Computed values

formula, space group, case, theory, result, measured
Ti2CdPb, "Pmmm, orthorhombic", -0.75% biaxial strain in the (001) plane, PBE, a 3.061 Å; length of lattice vector b 4.204 Å; lattice parameter c 6.122 Å; ρ_calc 8.754 g/cm3; average nearest-neighbor distance 2.981 Å; shortest Pb–X distance (X in the first shell) 3.047 Å, -
YLu2ScO6, "R3, rhombohedral", +1% biaxial strain in the (11-20) plane, r2SCAN, a 5.686 Å; lattice parameter c 15.62 Å; ρ_calc 6.659 g/cm3; average nearest-neighbor distance 2.159 Å; shortest Y–X distance (X in the first shell) 2.191 Å; longest Y bond length in the first coordination shell 2.426 Å, -
Ge2BiSbTeSe4, Cm, -, PBE, a 13.27 Å; length of lattice vector b 5.853 Å; lattice parameter c 9.397 Å; ρ_calc 5.759 g/cm3; average nearest-neighbor distance 2.661 Å; β (conventional cell) 133.4 deg, -
Ge2SiN4, "P21/m, monoclinic", -, PBEsol, a 7.879 Å; length of lattice vector b 3.022 Å; lattice parameter c 7.911 Å; ρ_calc 4.650 g/cm3; average nearest-neighbor distance 1.777 Å; β (conventional cell) 119.6 deg, -
β-tin elemental silicon, -, -, PBEsol, a 4.766 Å; lattice parameter c 2.648 Å; ρ_calc 3.101 g/cm3; average nearest-neighbor distance 2.473 Å; shortest Si–X distance (X in the first shell) 2.473 Å; longest Si bond length in the first coordination shell 2.648 Å, "Si (diamond, Fd-3m): density 2.32 g/cm³ (295 K)"
Cr2Tl, "I4/mmm, tetragonal", +1.5% uniaxial strain along [001], PBEsol, a 3.016 Å; lattice parameter c 9.683 Å; ρ_calc 11.63 g/cm3; average nearest-neighbor distance 2.535 Å; shortest Tl–X distance (X in the first shell) 2.855 Å; longest Tl bond length in the first coordination shell 3.016 Å, -
InGaPAs, R3m, -1% biaxial strain in the (0001) plane, PBE, a 4.100 Å; lattice parameter c 20.38 Å; ρ_calc 4.878 g/cm3; average nearest-neighbor distance 2.451 Å; shortest Ga–X distance (X in the first shell) 2.380 Å; longest Ga bond length in the first coordination shell 2.505 Å, -
SnSSe, "P-3m1, trigonal", +1% biaxial strain in the (0001) plane, PBE+D3(BJ), a 3.792 Å; lattice parameter c 11.69 Å; ρ_calc 5.243 g/cm3; average nearest-neighbor distance 2.652 Å; shortest S–X distance (X in the first shell) 2.622 Å; longest S bond length in the first coordination shell 2.622 Å, "unstrained SnSSe (CdI2 type (C6), P-3m1): a = 3.723 Å"
MgSr2TeO6, "P4/mmm, tetragonal", -, r2SCAN, a 3.955 Å; lattice parameter c 8.276 Å; ρ_calc 5.429 g/cm3; average nearest-neighbor distance 2.056 Å; shortest Mg–X distance (X in the first shell) 1.977 Å; longest Mg bond length in the first coordination shell 1.977 Å, -
B12PbSn, "P4/mmm, tetragonal", at 12 GPa, PBE, a 4.115 Å; lattice parameter c 8.229 Å; ρ_calc 5.431 g/cm3; average nearest-neighbor distance 1.853 Å; shortest B–X distance (X in the first shell) 1.651 Å; longest B bond length in the first coordination shell 1.740 Å, -
SnGe2O6, "C2/c, monoclinic", -, PBEsol, a 10.05 Å; length of lattice vector b 9.038 Å; lattice parameter c 5.619 Å; ρ_calc 4.971 g/cm3; average nearest-neighbor distance 1.780 Å; β (conventional cell) 109.5 deg, -
K4ZnP2, "C2221, orthorhombic", +1.5% biaxial strain in the (001) plane, r2SCAN, a 5.789 Å; length of lattice vector b 9.902 Å; lattice parameter c 15.65 Å; ρ_calc 2.100 g/cm3; average nearest-neighbor distance 2.867 Å; shortest Zn–X distance (X in the first shell) 2.191 Å, -
TaGaF5, "Immm, orthorhombic", -, PBE+D3(BJ), a 3.795 Å; ρ_calc 3.993 g/cm3; average nearest-neighbor distance 1.982 Å, -
ordered Hg0.5Zn0.5Se, "P3m1, trigonal", -0.5% biaxial strain in the (0001) plane, r2SCAN, a 4.148 Å; lattice parameter c 27.80 Å; ρ_calc 6.796 g/cm3; average nearest-neighbor distance 2.518 Å; shortest Zn–X distance (X in the first shell) 2.436 Å; longest Zn bond length in the first coordination shell 2.512 Å, -
SiO2 (silicon(IV) oxide), "Pna21, orthorhombic", -1.5% uniaxial strain along [001], PBE, a 5.142 Å; length of lattice vector b 7.105 Å; lattice parameter c 5.007 Å; ρ_calc 2.181 g/cm3; average nearest-neighbor distance 1.626 Å; shortest Si–X distance (X in the first shell) 1.626 Å, "unstrained SiO2 (amorphous, fused quartz glass): density 2.2 g/cm³ (293 K)"
ordered Ta0.5Nb0.5WS2Se2, "P-6m2, hexagonal", +0.8% biaxial strain in the (0001) plane, PBE+D3(BJ), a 3.317 Å; lattice parameter c 24.60 Å; ρ_calc 7.692 g/cm3; average nearest-neighbor distance 2.506 Å; shortest Se–X distance (X in the first shell) 2.540 Å; longest Se bond length in the first coordination shell 2.542 Å, -
PbBr2 (lead dibromide), "Cmce, orthorhombic", +2% biaxial strain in the (001) plane, r2SCAN+rVV10, a 4.548 Å; length of lattice vector b 7.676 Å; lattice parameter c 12.59 Å; ρ_calc 5.547 g/cm3; average nearest-neighbor distance 3.049 Å; shortest Br–X distance (X in the first shell) 3.049 Å, unstrained PbBr2 (Pnma): density 6.66 g/cm³
FeCoMnNi, "Pmmm, orthorhombic", -, PBEsol, a 3.453 Å; length of lattice vector b 3.455 Å; lattice parameter c 3.476 Å; ρ_calc 9.147 g/cm3; average nearest-neighbor distance 2.442 Å; shortest Co–X distance (X in the first shell) 2.442 Å, -
η2-AlCu, "C2/m, monoclinic", -, PBEsol, a 11.97 Å; length of lattice vector b 4.072 Å; lattice parameter c 6.855 Å; ρ_calc 5.480 g/cm3; average nearest-neighbor distance 2.450 Å; β (conventional cell) 124.8 deg, density 5.31 g/cm³ (η)
LiNi2PbF9, "C2/c, monoclinic", -, PBE+U, a 6.459 Å; length of lattice vector b 13.51 Å; lattice parameter c 7.430 Å; β (conventional cell) 90.20 deg, -
Fe2AlB2, "Cmmm, orthorhombic", -, PBE, a 2.915 Å; length of lattice vector b 11.02 Å; lattice parameter c 2.853 Å; ρ_calc 5.809 g/cm3; average nearest-neighbor distance 2.011 Å, "a = 2.926, b = 11.028, c = 2.866 Å (powder X-ray diffraction, on the paper's own axes)"
Pt5InP, "P4/mmm, tetragonal", +0.75% biaxial strain in the (001) plane, PBEsol, a 3.980 Å; lattice parameter c 6.929 Å; ρ_calc 16.96 g/cm3; average nearest-neighbor distance 2.547 Å; shortest In–X distance (X in the first shell) 2.814 Å; longest In bond length in the first coordination shell 2.858 Å, "unstrained Pt5InP (P4/mmm): a = 3.95, c = 6.981 Å (powder, Rietveld refinement)"
ordered W0.25Mo0.75S1.5Se0.5, "Cm, monoclinic", +1.5% biaxial strain in the (100) plane, r2SCAN+D3(BJ), a 25.52 Å; length of lattice vector b 3.249 Å; lattice parameter c 5.624 Å; ρ_calc 5.989 g/cm3; average nearest-neighbor distance 2.430 Å; shortest W–X distance (X in the first shell) 2.408 Å, -
CuCo2Ge2, Pmma, -1.6% biaxial strain in the (100) plane, PBE, a 5.073 Å; length of lattice vector b 3.813 Å; lattice parameter c 6.571 Å; ρ_calc 8.535 g/cm3; average nearest-neighbor distance 2.392 Å; shortest Ge–X distance (X in the first shell) 2.341 Å, -
AgBiGe2P4, "I-4, tetragonal", -1% biaxial strain in the (001) plane, PBE, a 5.934 Å; lattice parameter c 10.87 Å; ρ_calc 5.084 g/cm3; average nearest-neighbor distance 2.436 Å; shortest P–X distance (X in the first shell) 2.359 Å; longest P bond length in the first coordination shell 2.799 Å, -
ScInO3, "R32, rhombohedral", -1.5% biaxial strain in the (0001) plane, PBE, a 5.369 Å; lattice parameter c 14.84 Å; ρ_calc 5.587 g/cm3; average nearest-neighbor distance 2.098 Å; shortest O–X distance (X in the first shell) 2.072 Å; longest O bond length in the first coordination shell 2.282 Å, -
NaNbO3, R3m, +0.8% biaxial strain in the (0001) plane, r2SCAN, a 5.626 Å; lattice parameter c 6.867 Å; ρ_calc 4.337 g/cm3; average nearest-neighbor distance 2.013 Å; shortest O–X distance (X in the first shell) 1.886 Å; longest O bond length in the first coordination shell 2.105 Å, "unstrained NaNbO3 (lueshite, Pbcm): density 4.44 g/cm³"
ordered Cd0.5Zn0.5O, "P3m1, trigonal", +1.5% biaxial strain in the (0001) plane, PBE, a 3.482 Å; lattice parameter c 5.597 Å; ρ_calc 5.929 g/cm3; average nearest-neighbor distance 2.052 Å; shortest Zn–X distance (X in the first shell) 1.973 Å; longest Zn bond length in the first coordination shell 2.083 Å, -
Mo2S3Se, P3m1, -0.5% uniaxial strain along [11-20], PBE+D3(BJ), a 3.178 Å; lattice parameter c 12.24 Å; ρ_calc 5.712 g/cm3; average nearest-neighbor distance 2.419 Å; shortest Mo–X distance (X in the first shell) 2.394 Å; longest Mo bond length in the first coordination shell 2.520 Å, -
YFeNb2O8, P2/c, -, PBE+U, a 5.175 Å; length of lattice vector b 5.839 Å; lattice parameter c 10.98 Å; β (conventional cell) 116.5 deg, -
Mn3Pt, "P63/mmc, hexagonal", +4.5% uniaxial strain along [1-100], LDA, a 5.273 Å; lattice parameter c 3.927 Å; ρ_calc 13.02 g/cm3; average nearest-neighbor distance 2.381 Å; shortest Mn–X distance (X in the first shell) 2.325 Å; longest Mn bond length in the first coordination shell 2.937 Å, -
Mn6AgZnN2, "P4/mmm, tetragonal", -, LDA, a 3.722 Å; lattice parameter c 7.552 Å; ρ_calc 8.425 g/cm3; average nearest-neighbor distance 2.015 Å, -